First-principles data

Within DFT (PBEsol), the Ti-Ta compound Ti3Ta7 in P2/m is found to have a mean atomic volume of 17 Å3/atom.
Within r2SCAN meta-GGA, YTaIr2Sb2 (yttrium tantalum iridium antimonide) in Pmn2_1 is found to have a mean atomic volume of 21 Å3/atom.
Sc2Ge2O7 in P43212 was studied in r2SCAN+rVV10, where its mean atomic volume equals 11 Å3/atom.
Within r2SCAN+D4, Sb2Te2S in R-3m is found to have a mean atomic volume of 30 Å3/atom.
Within r2SCAN meta-GGA, HfVF6 (hafnium vanadium fluoride) in Fm-3m is found to have a mean atomic volume of 17 Å3/atom. When it is measured, the volume is 16.25 Å³/atom (diffraction).
C14 SrMg2 was studied in r2SCAN meta-GGA, where its mean atomic volume equals 31 Å3/atom. When it is measured, the volume is 31.40 Å³/atom (diffraction).
Within rev-vdW-DF2, SrLa2Ta2O3N4 in Cmc2_1 is found to have a mean atomic volume of 14 Å3/atom.
Within r2SCAN+U, Co3Mn5O9 (cobalt manganese oxide) in P2_1 is found to have a mean atomic volume of 12 Å3/atom.
LiIn2PTe2 in I-4m2 was studied in r2SCAN+rVV10, where its mean atomic volume equals 30 Å3/atom.
InGa2N3 (indium gallium nitride) in Cmc2_1 was studied in r2SCAN+rVV10, where its mean atomic volume equals 13 Å3/atom.
Li8Cu16GaSi7 (lithium copper gallium silicide) in Fm-3m was studied in r2SCAN meta-GGA, where its mean atomic volume equals 12 Å3/atom.
ScSi (scandium monosilicide) in Pnma was studied in r2SCAN meta-GGA, where its mean atomic volume equals 18 Å3/atom.
Within r2SCAN+rVV10, MgCuGe (magnesium copper germanide) in P4/nmm is found to have a mean atomic volume of 16 Å3/atom.
Within r2SCAN+rVV10, RbLi2I3 in Imm2 is found to have a mean atomic volume of 35 Å3/atom.
TlV3O8 in P21/m was studied in r2SCAN meta-GGA, where its mean atomic volume equals 14 Å3/atom. Experimentally, TlV3O8 (P21/m) has a volume of 13.55 Å³/atom (diffraction).
Within r2SCAN+U+rVV10, Mg9MnO8(AsO4)2 in R-3m is found to have a mean atomic volume of 10 Å3/atom.
AgTe2 in P-3m1 was studied in optB86b-vdW, where its mean atomic volume equals 26 Å3/atom.
Within r2SCAN meta-GGA, C15 PrFe2 is found to have a mean atomic volume of 18 Å3/atom.
Cs5V2Se6 (cesium vanadium selenide) in C2/m was studied in DFT (PBEsol), where its mean atomic volume equals 41 Å3/atom.
Ba2IrO3 (barium iridium oxide) in Immm was studied in r2SCAN meta-GGA, where its mean atomic volume equals 17 Å3/atom.
Within r2SCAN+U, Nb6V3O11 (niobium vanadium oxide) in Cm is found to have a mean atomic volume of 12 Å3/atom.
Within r2SCAN+rVV10, C12H11BNF3 in P1 is found to have a mean atomic volume of 10 Å3/atom.
SnWO4 (stannous tungstate) in I4_1/a was studied in r2SCAN meta-GGA, where its mean atomic volume equals 14 Å3/atom. In the lab, SnWO4 (Pnna) shows a volume of 13.65 Å³/atom (diffraction).
antiperovskite tetramanganese nitride in Pm-3m was studied in r2SCAN meta-GGA, where its mean atomic volume equals 13 Å3/atom. As measured, Mn4N (Pm-3m) has a volume of 11.57 Å³/atom (diffraction).
Pt3B8S14 in P-3 was studied in r2SCAN+rVV10, where its mean atomic volume equals 17 Å3/atom.
Within r2SCAN+D4, BiSeBr (bismuth selenobromide) in Pnma is found to have a mean atomic volume of 30 Å3/atom.
Within r2SCAN meta-GGA, Sr3V3Mo4S14F3 in P-6 is found to have a mean atomic volume of 19 Å3/atom.
Within DFT (PBEsol), Nb5BeSi2 (niobium beryllium silicide) in I4/mcm is found to have a mean atomic volume of 15 Å3/atom.
Ca3YSi4 in Pmm2 was studied in r2SCAN meta-GGA, where its mean atomic volume equals 23 Å3/atom.
Ag2NbSbO6 in R3 was studied in r2SCAN meta-GGA, where its mean atomic volume equals 14 Å3/atom.
NiAl2O4 in Imma was studied in r2SCAN+U+rVV10, where its mean atomic volume equals 9 Å3/atom.
V2O5 (vanadium(V) oxide) in P2_1/m was studied in r2SCAN+U, where its mean atomic volume equals 15 Å3/atom. When V2O5 (Pmmn) is measured, the volume is 12.65 Å³/atom (diffraction).